{"compound": "La3Pt8Ga3", "space_group": "C2/m", "method": "r2SCAN", "modulus of rigidity (G) [GPa]": 36, "modulus of elasticity [GPa]": 99}
{"compound": "Pd5Ag2Sn", "space_group": "I4/mmm", "method": "r2SCAN", "modulus of rigidity (G) [GPa]": 49, "modulus of elasticity [GPa]": 132}
{"compound": "Ba5CrN5", "space_group": "C2/m", "method": "r²SCAN+rVV10", "modulus of rigidity (G) [GPa]": 18, "modulus of elasticity [GPa]": 47}
{"compound": "UIrGe", "space_group": "Pnma", "method": "r2SCAN", "modulus of rigidity (G) [GPa]": 54, "modulus of elasticity [GPa]": 145}
{"compound": "Cd2PCl2", "space_group": "P21/c", "method": "r²SCAN+rVV10", "modulus of rigidity (G) [GPa]": 19, "modulus of elasticity [GPa]": 49}
{"compound": "MgBe2Te3", "space_group": "Cmc21", "method": "r2SCAN", "modulus of rigidity (G) [GPa]": 27, "modulus of elasticity [GPa]": 69}
{"compound": "PbTi2O5", "space_group": "Pmmn", "method": "r2SCAN", "modulus of rigidity (G) [GPa]": 37, "modulus of elasticity [GPa]": 90}
{"compound": "Ba2Lu2O5", "space_group": "Ima2", "method": "r2SCAN", "modulus of rigidity (G) [GPa]": 47, "modulus of elasticity [GPa]": 122}
{"compound": "ScRu4Ga3", "space_group": "Im-3m", "method": "r2SCAN", "modulus of rigidity (G) [GPa]": 93, "modulus of elasticity [GPa]": 242}
{"compound": "CuSnIrS4", "space_group": "Imma", "method": "r²SCAN+rVV10", "modulus of rigidity (G) [GPa]": 51, "modulus of elasticity [GPa]": 130}
{"compound": "K2CuAs", "space_group": "Cmcm", "method": "r²SCAN+rVV10", "modulus of rigidity (G) [GPa]": 12, "modulus of elasticity [GPa]": 31}
{"compound": "Ca2HgCdS4", "space_group": "I-42m", "method": "r²SCAN+rVV10", "modulus of rigidity (G) [GPa]": 7, "modulus of elasticity [GPa]": 21}
{"compound": "NaCl-type InTe", "method": "r²SCAN+rVV10", "modulus of rigidity (G) [GPa]": 16, "modulus of elasticity [GPa]": 44}
{"compound": "HfV2O6", "space_group": "Pmn21", "method": "r²SCAN+U", "modulus of rigidity (G) [GPa]": 100, "modulus of elasticity [GPa]": 261}
{"compound": "TaNb2Au", "space_group": "Cmmm", "method": "LDA", "modulus of rigidity (G) [GPa]": 64, "modulus of elasticity [GPa]": 175}
{"compound": "Cd3BeS4", "space_group": "Pmn21", "method": "r2SCAN", "modulus of rigidity (G) [GPa]": 24, "modulus of elasticity [GPa]": 65}
{"compound": "V6Fe7", "space_group": "R-3m", "method": "r2SCAN", "modulus of rigidity (G) [GPa]": 89, "modulus of elasticity [GPa]": 224}
{"compound": "RbIO2F2", "space_group": "Pca21", "method": "r²SCAN+rVV10", "modulus of rigidity (G) [GPa]": 9, "modulus of elasticity [GPa]": 24}
{"compound": "Tl2HfTe3", "space_group": "P21/m", "method": "r2SCAN", "modulus of rigidity (G) [GPa]": 15, "modulus of elasticity [GPa]": 37}
{"compound": "LiPrIn2", "space_group": "Cmcm", "method": "r²SCAN+rVV10", "modulus of rigidity (G) [GPa]": 30, "modulus of elasticity [GPa]": 76}
{"compound": "BiNiO3", "space_group": "P21/c", "method": "r²SCAN+rVV10", "modulus of rigidity (G) [GPa]": 68, "modulus of elasticity [GPa]": 180}
{"compound": "strontianite (SrCO3)", "space_group": "Pnma", "method": "r2SCAN", "modulus of rigidity (G) [GPa]": 33, "modulus of elasticity [GPa]": 85, "measured": "shear modulus 31 GPa (Brillouin scattering)"}
{"compound": "LiSn2Se3", "space_group": "Immm", "method": "r²SCAN+rVV10", "modulus of rigidity (G) [GPa]": 27, "modulus of elasticity [GPa]": 68}
{"compound": "V2AlB6", "space_group": "P6/mmm", "method": "PBEsol", "modulus of rigidity (G) [GPa]": 208, "modulus of elasticity [GPa]": 496}
{"compound": "Mg2MnWO6", "space_group": "R3", "method": "r²SCAN+U", "modulus of rigidity (G) [GPa]": 76, "modulus of elasticity [GPa]": 196}
{"compound": "Ba8Bi10O27", "space_group": "R-3", "method": "r2SCAN", "modulus of rigidity (G) [GPa]": 46, "modulus of elasticity [GPa]": 119}
{"compound": "CdIn2GeN4", "space_group": "I-42m", "method": "r2SCAN", "modulus of rigidity (G) [GPa]": 63, "modulus of elasticity [GPa]": 166}
{"compound": "Co2CrGa", "space_group": "Fm-3m", "method": "r2SCAN", "modulus of rigidity (G) [GPa]": 94, "modulus of elasticity [GPa]": 247}
{"compound": "CuTaO3", "space_group": "C2/m", "method": "r2SCAN", "modulus of rigidity (G) [GPa]": 32, "modulus of elasticity [GPa]": 81}
{"compound": "BiNiO(AsO4)", "space_group": "P-1", "method": "r2SCAN", "modulus of rigidity (G) [GPa]": 41, "modulus of elasticity [GPa]": 105}
{"compound": "CaGd2O4", "space_group": "Fd-3m", "method": "r2SCAN", "modulus of rigidity (G) [GPa]": 46, "modulus of elasticity [GPa]": 122}
{"compound": "Cu2CdSiTeSe3", "space_group": "Cm", "method": "r²SCAN+rVV10", "modulus of rigidity (G) [GPa]": 25, "modulus of elasticity [GPa]": 66}